TiPdGe (space group P6̄2m) (+1% [112̄0] uniaxial strain, lateral dimensions fixed) was studied in HSE, where its calculated band gap equals 0.00 eV.

Within HSE, CdY₃C (space group Pm3̄m) (lattice fixed to that of MgY₃C) is found to have a density of states within about 0.2 eV of the Fermi level of 1.058 states/eV per atom.

Y₂HfO₃ (space group I4/mmm) (lattice fixed to that of Y₂HfN₃) was studied in r²SCAN, where its mean distance to the nearest neighbour equals 2.314 Å and its mean distance from the O site to its 6 nearest neighbours equals 2.385 Å.

Within vdW-DF2, HfZrMoIr (space group P4mm) (remark: doubtful: it includes the strain energy of another functional's geometry) is found to have a formation energy of -0.53 eV per atom.

Experimentally, unstrained BeO (P63mc) has a volume of 6.90 Å³/atom (diffraction). zinc-blende beryllium oxide (biaxial ε∥ = +1%, (110) plane) was studied in MS-B86bl, where its volume equals 7.1 Å³ per atom.

Within vdW-DF2, CaMg₂Ag₄ (space group I4/mmm) is found to have a volume of 22.2 Å³ per atom.

Within DFT-LDA, palladium silicide (Pd₂Si) (space group P4/nmm) is found to have a density of states within about 0.2 eV of the Fermi level of 0.140 states/eV per atom.

Within PBEsol+D3(BJ), Cu₂InGaS₄ (space group I4̄2m) is found to have a volume of 19.1 Å³ per atom.